Formula & Space group & Case & Method & Volume per atom [A^3/atom] & lab value \\
\hline
chalcopyrite CdGeP2 & I-42d & -3% biaxial strain in the (110) plane & PBEsol & 21 & unstrained CdGeP2 (I-42d): volume = 22.15 Å³/atom (diffraction) \\
rhombohedral Mg4N2ClI & R-3m & - & PET-OMat-S (machine-learned potential) & 16 & - \\
tetragonal francium sodium tantalum oxide (FrNa2TaO4) & I-42m & - & r2SCAN & 19 & - \\
tetragonal strontium palladium gold silicide (SrPdAuSi2) & I-4m2 & uniaxial [110] strain of -1.2% & r²SCAN+SOC & 19 & - \\
tetragonal silver antimonide (AgSb3) & P4/mmm & - & r2SCAN & 25 & - \\
cubic perovskite NbSrO3 & Pm-3m & - & HSE06 & 13 & NbSrO3 (Pnma): volume = 13.07 Å³/atom (diffraction) \\
K2HgSnSe4 & I-42m & +3% biaxial strain in the (001) plane & HSE06 & 31 & unstrained K2HgSnSe4 (I-42m): volume = 28.27 Å³/atom (diffraction) \\
K4SSe & P4/mmm & - & mBEEF & 36 & - \\
tetragonal In2Cu2Pd2TiZr & P-4m2 & - & LDA & 16 & - \\
orthorhombic Sr3AsSb & Pmmn & - & SevenNet-0 (machine-learned potential) & 36 & - \\
trigonal barium platinum bismuth oxide (BaPtBiO6) & P312 & uniaxial [11-20] strain of -1% & r2SCAN & 16 & - \\
rhombohedral Al5P3AsSb & R3m & - & LDA & 22 & - \\